[rev-vdW-DF2] InAlPSb [P3m1]: electronic density of states near the Fermi level (within about 0.2 eV) = 0.103 states/eV per atom
[rVV10] WRe3O12 [Pmm2], -0.8% strain applied along the [100] axis: longest W–X distance (X = first-shell neighbor) = 1.971 Å, average lateral strain = 0.382 %
[GW (G₀W₀@PBE)] CuAu-I AlGaAs2, +0.5% strain applied along the [100] axis: computed energy band gap = 1.8 eV
[GGA-PBE] ScPb2TaO6 [Amm2], +4.5% biaxial strain in the (100) plane, other dimensions held: mean distance to the closest neighbouring atom = 2.054 Å, minimum distance from Sc to its nearest neighbors = 2.062 Å, longest Sc–X distance (X = first-shell neighbor) = 2.337 Å
[r²SCAN] SiSn [Imm2]: average volume per atom = 29 Å3/atom
[HSEsol] TiGe3O8 [C2/m]: computed smallest direct gap = 3.581 eV
[DFT-LDA] cubic perovskite neodymium cobaltite: electronic density of states near the Fermi level (within about 0.2 eV) = 2.728 states/eV per atom, electron spin polarization in an energy window around EF = 56.57 %, maximum local spin moment = 2.991 μ_B
[GGA-PBEsol] Sr4As2O [I4/mmm]: theoretical density = 4.560 g cm⁻³, mean distance to the closest neighbouring atom = 2.718 Å, lattice parameter along the a axis = 4.817 Å, lattice constant c = 16.20 Å, average distance from the Sr site to its 2 nearest neighbors = 2.680 Å; vs lab value: a = 4.831 Å